* orthorhombic LaTiO3 in Pnma: GGA-PBE cell volume per atom 12 Å3/atom [measured: volume = 12.52 Å³/atom (diffraction)]
* WTe2 in R-3m: r²SCAN+rVV10 cell volume per atom 26 Å3/atom